Simulation summary

* Al3PAs2 [I-4m2]: SG4 C13 60.61 GPa, C33 113.4 GPa, C44 52.07 GPa, Poisson's ratio ν_H in the Hill approximation 0.282, empirically predicted hardness H_V 6.060 GPa, longitudinal sound velocity v_l (polycrystalline) 6.319 km/s
* InGa3Al4As8 [R3m]: MACE-MPA-0 (machine-learned potential) (remark: without LO-TO splitting) ω_max(Γ) 345 cm^-1
* YSi2Ge2 [P-3m1]: MACE-MPA-0 (machine-learned potential) C11 65.98 GPa, C12 81.05 GPa, C13 52.08 GPa, C33 110.4 GPa, C44 43.41 GPa
* Zn2SSe [R3m]: PBEsol on HSE06 bands + spin-orbit coupling mean mobility of electrons over crystal directions at room temperature 508.4 cm²/(V s), electron mobility perpendicular to the c axis at room temperature 508.9 cm²/(V s), electron mobility (∥ c, 300 K) 507.3 cm²/(V s), average electron mobility μ_e parallel to the strain plane at room temperature 508.9 cm²/(V s), electron mobility μ_e normal to the strain plane at room temperature 507.3 cm²/(V s), orientation-averaged mobility of holes at room temperature 80.77 cm²/(V s)
* Mg3HgS4 [P-43m], +1% biaxial strain in the (110) plane: DFT-r2SCAN (remark: without LO-TO splitting) ω_max(Γ) 339 cm^-1
* Mn2PtGe [P4/mmm], -2.4% uniaxial strain along [100]: HSE12 theoretical band-gap energy 0.00 eV
* GeSi5 [Imm2], +3% uniaxial strain along [001], other dimensions held: DFT-r2SCAN theoretical lowest direct bandgap 1.370 eV
* MoVRuC [P-3m1]: MACE-MPA-0 (machine-learned potential) bulk modulus K 199 GPa
* c-boron arsenide, at 3 GPa: DSH theoretical band-gap energy 1.90 eV [lab value: BAs (cubic (zinc blende), F-43m) at ambient pressure: band gap = 1.82 eV (single crystal, 300 K, UV-visible absorption)]
* Li2GeSTe2 [P3m1]: DFT-HSE06 heat of formation -0.50 eV/atom
* SnGe3SeTe3 [Pm], -1.5% biaxial strain in the (001) plane: DFT (LDA) theoretical band-gap energy 0.00 eV
* Cd3Mg3Se5Te [P3m1]: PET-MAD-S 1.6 (machine-learned potential) Voigt–Reuss–Hill shear modulus 16.20 GPa, VRH Young's modulus 43.46 GPa, C11 68.67 GPa, C12 35.91 GPa, C13 31.64 GPa, C33 73.97 GPa
* Sn2Bi2Te2S3 [Cm]: N12 electron effective mass 0.34 m0
* RbLiCdO2 [C2/m]: MACE-MPA-0+D3(BJ) (machine-learned potential) lowest ω_opt(Γ) (< 0 if imaginary) 47.11 cm^-1
* AgCu [P4/nmm]: r2SCAN+SOC (remark: doubtful: it includes the strain energy of another functional's geometry) heat of formation 0.07 eV/atom
* GdYO2F2 [C2/m]: DFT-PBEsol bulk modulus K 140 GPa
* CuMgAs [P63mc]: DFT-r2SCAN calculated density 4.621 g/cm3, average nearest-neighbor distance 2.469 Å, lattice parameter a 4.165 Å, cell parameter along the c axis 7.787 Å, avg. NN distance at the Mg site (7 neighbors) 2.714 Å
* BaRuCoAs2 [I-4m2]: MACE-MPA-0 (machine-learned potential) Voigt–Reuss–Hill shear modulus 37.43 GPa, VRH Young's modulus 96.88 GPa, C11 135.7 GPa, C12 55.24 GPa, C13 60.36 GPa, C33 92.93 GPa
* CsAgCl2 [R-3m]: MACE-MPA-0 (machine-learned potential) V/N 48.6 Å3/atom [lab value: CsAgCl2 (Cmcm): volume = 29.84 Å³/atom (diffraction)]
* W4S6TeSe [Cm]: vdW-DF-C09 hole effective mass (harmonic mean over directions) 0.770 m0, energy relative to the composition-weighted average of W2S3Se and W2S3Te in their Pm forms 1.221 meV/atom
* MgZnO2 [R3m], at 4 GPa: DFT (LDA) V/N 11.3 Å3/atom
* Sb2SnSe5 [P1], -0.8% biaxial strain in the (001) plane: evGW@r2SCAN theoretical lowest direct bandgap 2.734 eV
* MgCd2S3 [P3m1], +1.2% biaxial strain in the (0001) plane: DFT-PBEsol lattice strain Δd/d_0 of the (0001) planes -1.062 %
* Cs2GaScO4 [P2/m]: r2SCAN+D3(BJ) (remark: without LO-TO splitting) ω_max(Γ) 527 cm^-1
* HfTi3Ga2N2 [P3m1]: DFT-PBEsol (remark: without LO-TO splitting) ω_max(Γ) 596 cm^-1
* calcium fluoride [Pnnm]: sX-LDA (remark: doubtful: it includes the strain energy of another functional's geometry) relative energy (fluorite-type polymorph taken as zero) 106.5 meV/atom
* CaZn [Pm-3m]: HSE12s V/N 26.1 Å3/atom
* Mg2Sn2P3As [C2], +2.25% biaxial strain in the (001) plane, other dimensions held: PET-MAD-S 1.6 (machine-learned potential) ΔE vs. the undeformed cell 10.16 meV/atom, mean in-plane stress (negative in compression) 2.696 GPa
* PbGeTe4 [I422], +1% biaxial strain in the (001) plane: DFT (LDA) density of states within about 0.2 eV of the Fermi energy 0.224 states/eV per atom, ΔE vs. the undeformed cell 1.496 meV/atom, mean in-plane stress (negative in compression) 0.859 GPa
* Zr2Pd2AlSb [I-42d]: DFT-PBEsol V/N 20.2 Å3/atom
* AlBN2 [P3m1], at 4 GPa: DFT-PBEsol V/N 8.1 Å3/atom
* CdZnSnSe4 [I-4], +2% biaxial strain in the (001) plane, other dimensions held: DFT-PBEsol (remark: doubtful) static relative permittivity 12.1